Simulation summary

InGa5AlSb7 (R3m) / r²SCAN (remark: without LO-TO splitting) / ω_max(Γ) 322 cm^-1
CsGaPH (#156) / PBEsol (remark: without LO-TO splitting) / ω_max(Γ) 1634 cm^-1
Cu3NCl2I (#6) / PBEsol / average DOS within approximately ±0.2 eV of the Fermi level 0.736 states/eV per atom / spin polarization around the Fermi energy -20.13 % / largest on-site spin moment 0.200 μ_B
CaZr2Co2 (#139) / LDA / average DOS within approximately ±0.2 eV of the Fermi level 0.839 states/eV per atom
Cu3In2ScO6 (#12), using the Cu3In2AlO6 cell parameters / PBEsol / theoretical minimum direct band gap 1.337 eV
wurtzite BeS / PBEsol / C44 54.31 GPa / largest normal-mode wavenumber at the simulation cell's Brillouin-zone center 643.9 cm^-1 / ν_VRH 0.226 / v_L (polycrystal) 8.736 km/s / speed of sound (shear waves, polycrystal) 5.201 km/s / elastic Debye temperature θ_D 707.9 K
HfTe2 (#186), under 1.5 GPa pressure / r²SCAN / average DOS within approximately ±0.2 eV of the Fermi level 0.220 states/eV per atom
Ga2AlBSb4 (#111) / PET-OMat-S (machine-learned potential) / bulk modulus B 55 GPa
AuInBi (#186) / PBEsol / bulk modulus B 64 GPa
HfZrSnN (#187) / LAK / heat of formation -1.02 eV per atom
ScAlTa2O8 (#44) / r²SCAN / heat of formation -3.32 eV per atom
V3CuN (#221) / LAK / atomic volume 12.1 A^3/atom
PdZr2 (#140) / BLYP / average DOS within approximately ±0.2 eV of the Fermi level 1.311 states/eV per atom
K2YBiSeS3 (#6) / r²SCAN / atomic volume 27.4 A^3/atom
HfV3 (Fm-3m) / PET-MAD-S 1.6 (machine-learned potential) / atomic volume 15.4 A^3/atom
CsLi2Bi (Pmmn) / r²SCAN (remark: doubtful) / direction-averaged hole mass m_h (harmonic mean) 0.288 m_e
HfSi2C3 (#156) / PBEsol (remark: doubtful) / static dielectric constant 15.9
VPd2Au (#123) / PBEsol / room-temperature resistivity 13.3 μΩ cm
BeZn3Te2S2 (#5) / PBEsol / direction-averaged optical dielectric constant 7.530 / direction-averaged n(0) 2.744
Mg2CdZn3S6 (#156) / HSE06 / m_e* 0.25 m_e
ordered HfS1.5Se0.5 (#6), (100) plane strained biaxially by -2.25% / PET-MAD-S 1.6+D3(BJ) (machine-learned potential) / strain energy E_s 11.59 meV/atom / ⟨σ_∥⟩ (tension positive) -3.692 GPa
Mg5HgO6 (#38) / r²SCAN50 / theoretical minimum direct band gap 5.729 eV
CsRbThSnS4 (#10) / r²SCAN (remark: without LO-TO splitting) / ω_max(Γ) 292 cm^-1
MgZnGeO4 (#74) / PBEsol / Hill shear modulus 83.25 GPa / Hill Young's modulus E_H 215.9 GPa / largest normal-mode wavenumber at the simulation cell's Brillouin-zone center 736.2 cm^-1 / excess enthalpy over a mechanical mixture of Fd-3m Mg2GeO4 and Fd-3m Zn2GeO4 -5.026 meV/atom / ν_VRH 0.296 / v_L (polycrystal) 7.402 km/s
NaAgF2 (#12) / AM05 / atomic volume 15.7 A^3/atom
In5GaP5As (P3m1), -1% biaxial strain in the (11-20) plane / HSE06 / theoretical band gap E_g 0.93 eV
ordered Sc0.25Al0.75N (#38), under 10 GPa pressure / PBEsol / lowest zone-center optical phonon frequency (negative if imaginary) 165.2 cm^-1 / orientation-averaged phonon thermal conductivity at room temperature 85.25 W m⁻¹ K⁻¹ / mean κ_lat of the monoisotopic crystal at room temperature 85.32 W m⁻¹ K⁻¹
NaBaSb (F-43m) / MS2 / atomic volume 40.7 A^3/atom
wurtzite GaP (P63mc), -2.25% biaxial strain in the (11-20) plane, other dimensions held / DD-RSH-CAM / theoretical minimum direct band gap 2.154 eV; vs experiment: GaP (P63mc): band gap 2.19 eV (nanostructure, film, 10 K, photoluminescence excitation)
ordered WSi0.5Ge1.5 (#38) / r²SCAN / heat of formation 0.04 eV per atom
Ru3Cu2Al5 (#10) / MACE-MPA-0 (machine-learned potential) / Hill shear modulus 93.63 GPa / Hill Young's modulus E_H 236.9 GPa / ν_VRH 0.265 / v_L (polycrystal) 6.475 km/s / speed of sound (shear waves, polycrystal) 3.661 km/s / elastic Debye temperature θ_D 509.9 K
GdAgTe2 (P-421m) / PBEsol / largest normal-mode wavenumber at the simulation cell's Brillouin-zone center 155.1 cm^-1 / largest on-site spin moment 6.890 μ_B